First-principles data

Al1 Co2 Si2 in P3̄m1
functional: GGA-PBEsol
mean atomic volume: 12.0 Å3/atom

TaNb3B4 in Cm
functional: GGA-PBEsol
mean atomic volume: 11.2 Å3/atom

Ba2 O6 Tl1 V1 in I4/m
functional: GGA-PBEsol
mean atomic volume: 13.8 Å3/atom

Al3 Mn1 Rh2 in P4/mmm, -0.75% biaxial strain in the (001) plane
functional: r²SCAN
mean atomic volume: 13.3 Å3/atom

Pd5 Ti3 in P4/mmm, +1.5% biaxial strain in the (001) plane
functional: HISS
mean atomic volume: 15.4 Å3/atom

Cd3 Hg1 Te4 in I4̄2m
functional: r²SCAN
mean atomic volume: 35.3 Å3/atom

La1 O2 in C2/m
functional: r²SCAN
mean atomic volume: 15.5 Å3/atom

GdTaO4 in P2/c
functional: GGA-PBEsol
mean atomic volume: 12.4 Å3/atom
expt.: volume 12.61 Å³/atom (diffraction)

O4 Sn1 Zr1 in Cmmm, at 4 GPa
functional: HSE
mean atomic volume: 12.2 Å3/atom

rhombohedral potassium niobate in R3m
functional: HSE
mean atomic volume: 12.9 Å3/atom
expt.: KNbO3 (P4mm): volume 12.98 Å³/atom (diffraction)

VPd3 in Pm-3m, +0.8% biaxial strain in the (111) plane
functional: SCAN+rVV10
remark: not the ground state
mean atomic volume: 14.4 Å3/atom
expt.: unstrained VPd3 (I4/mmm): volume 14.34 Å³/atom (diffraction)

C1 Ge3 Si3 Zr1 in R3m
functional: HSE
mean atomic volume: 19.9 Å3/atom